Calculated properties

With r2SCAN, we obtain for cubic WO3 a volume of 14 Å³ per atom. When WO3 (P21/c) is measured, the volume is 13.24 Å³/atom (diffraction). Calculations on NbZrPb2O6 in Fm-3m (biaxially strained by +2.4% in the (001) plane) with PET-MAD-S 1.6 (machine-learned potential) yield a volume of 14 Å³ per atom. With CHGNet 0.3.0 (machine-learned potential), we obtain for L10 FeNi a volume of 11 Å³ per atom. When FeNi (P4/mmm) is measured, the volume is 11.49 Å³/atom (diffraction). With r2SCAN, we obtain for CdCaSi2O6 in C2/c a volume of 12 Å³ per atom. Calculations on InNaCl4 in R-3m (under an applied pressure of 4.5 GPa) with PBEsol yield a volume of 21 Å³ per atom. Calculations on TiRu3Al6 in Amm2 (at 10 GPa) with PBEsol yield a volume of 13 Å³ per atom. Calculations on Sn7Si in P3m1 (biaxially strained by -0.75% in the (0001) plane) with PBEsol yield a volume of 32 Å³ per atom. With r²SCAN+D4, we obtain for rhombohedral GaLaO3 a volume of 12 Å³ per atom. Experimentally, GaLaO3 (R-3c) has a volume of 11.91 Å³/atom (diffraction).